Calculated properties

| Formula | Symmetry | System | Method | Remark | Result | lab value |
|---|---|---|---|---|---|---|
| LaRhP | I41md | -1.6% uniaxial strain along [110] | HSE06 hybrid DFT | - | computed E_gap 0.00 eV | unstrained LaRhP (I41md): band gap = 0 eV (a metal, no gap) |
| SnNb2Sc2Ge | Imma, no. 74 | - | PET-OMAD-S (machine-learned potential) | doubtful: the cell and its end members may not have kept one structure | ΔE_mix vs. P4/nmm ScNbGe and P4/nmm ScNbSn 22.38 meV/atom | - |
| InGa3P4 | P3m1 | - | r2SCAN meta-GGA | without LO-TO splitting | highest phonon wavenumber at q = 0 (without LO–TO splitting) 384 cm-1 | - |
| Sn2CdBeSbAs3 | Cm, no. 8 | - | HISS | - | computed E_gap 0.42 eV | - |
| magnesium selenate | Pmn21, no. 31 | - | BLYP | doubtful: it includes the strain energy of another functional's geometry | heat of formation -1.33 eV per atom | MgSeO4 (phase not stated): formation enthalpy = -968.51 kJ/mol (298 K) |
| CuAl2-type iron hemiboride | - | pressure: 16 GPa | HSE06 hybrid DFT | - | V/N 8.8 Å³/atom | Fe2B (I4/mcm) at ambient pressure: volume = 9.24 Å³/atom (diffraction) |
| Ta4GaC2As | P-6m2 | - | DFT-LDA | - | heat of formation -0.61 eV per atom | - |
| Pb2NaKBr6 | R3, no. 146 | uniaxially strained by +1.6% along [1-100] | r2SCAN meta-GGA | - | V/N 36.2 Å³/atom | - |
| potassium bisulfide | P21/m, no. 11 | +2.4% equibiaxial strain in (001) | DFT (PBEsol) | - | low-frequency dielectric constant 7.5 | - |
| FeMnBaP2 | I-4m2, no. 119 | - | HSE06 hybrid DFT | doubtful: the cells may be in different spin or electronic states, so their differences needn't come from the stated change | mean density of states in a window of roughly ±0.4 eV centred on EF 0.290 states/eV per atom; maximum phonon frequency at Γ (simulation cell) 299.5 cm-1 | - |
| γ-MgH2 | Pbcn | started as Pca21 | HSE06 hybrid DFT | doubtful: it includes the strain energy of another functional's geometry | energy relative to the rutile phase 0.59 meV/atom | - |
| Cd4SSe2Te | Pmm2, no. 25 | - | r2SCAN meta-GGA | - | lattice constant a 4.380 Å; unit-cell parameter b 4.381 Å; cell parameter along the c axis 12.27 Å; ρ 5.413 g/cc; average nearest-neighbor distance 2.648 Å | - |